formula	space group	system	method	result	measured
D022 TaAl₃	-	neutral Ta on the Al site (TaAl) (site 2 of 2), supercell of 36 atoms	PBE	D(E) averaged from about 0.4 eV below to about 0.4 eV above E_F 0.283 states/eV per atom	-
MnP-type PdSi (001)	Pnma	9.1-Å-thick slab	PBEsol	surface energy σ 1.8 J/m^2	-
zirconium tantalum carbide (ZrTa₂C₃)	P2/m	-	r2SCAN	cell parameter a 5.559 Å; unit cell dimension b 3.211 Å; c 7.864 Å	-
epsilon-Ti₂N	-	-	r2SCAN	volume 12 Å^3/atom	volume = 12.37 Å³/atom (diffraction)